## RhAl3 (No. 123), (110) face, t_film = 10.1 Å
DFT (r2SCAN) results
electron work function: 4.56 eV

## HfTiN2 (P4/mmm), C substituting for N (next to 4 Hf and 2 Ti), 1 in 16
SevenNet-l3i5 (machine-learned potential) results
ΔE_sub: 1.63 eV

## SnSiO4 (No. 113), (100) face, t_film = 8.9 Å
HSE06@PBE results
E_vac − E_CBM: 5.32 eV

## GeSn3O8 (No. 71), chlorine dopant on an oxygen site (site 3 of 3), 1 in every 16 substituted
DFT (PBE) results
ΔE_sub: 3.38 eV

## GeCr2SiTe6 (No. 146), 2D slab, N = 3 layers
MACE-MPA-0+D3(BJ) (machine-learned potential) results
cleavage energy: 0.47 J m-2

## Zr3TaC4 (No. 166), neutral hydrogen interstitial defect, 32-atom cell, μ_i = μ_i(pure element)
PET-OMat-S (machine-learned potential) results
formation enthalpy: 0.75 eV

## Co2Sb (No. 129), (100) face, t_film = 7.4 Å
DFT-LDA results
magnetic moment: 0.68 μB per atom

## AsP2N5 (No. 8)
optB88-vdW results
direction-averaged hole mass m_h (harmonic mean): 1.171 m₀

## orthorhombic germanium monosulfide, 2D slab, N = 2 layers
HSE06@PBE results
computed minimum vertical band gap: 2.144 eV
observed: bulk GeS (Pnma): smallest direct gap = 1.6 eV (single crystal, room-temperature absorption)

## Ta2NbGe6 (No. 21), (001) face, t_film = 20.4 Å
DFT (PBE) results
average nearest-neighbor distance ⟨d_NN⟩: 2.639 Å
slab thickness between the outermost nuclei: 18.62 Å
minimum distance between any two atoms: 2.566 Å

## TaW3Se8 (No. 187), neutral vacancy on the selenium sublattice (site 2 of 4), 36 atoms per supercell
rev-vdW-DF2 results
density of electronic states g(E) within roughly 0.4 eV on either side of the Fermi level: 0.220 states/eV per atom

## ZrTa2C3 (No. 164), tungsten dopant on a tantalum site, 1 in every 8 substituted
rSCAN results
density of electronic states g(E) within roughly 0.4 eV on either side of the Fermi level: 0.289 states/eV per atom